DFT results

crystal & case & experiment & functional & calculated band gap [eV] \\
\hline
cubic Rb$_{2}$TeI$_{6}$ & r2SCAN+rVV10 optimized structure & Rb2TeI6 (P4/mnc): optical gap 1.46 eV (300 K, diffuse reflectance) & DD-RSH-CAM with spin-orbit coupling & 2.04 \\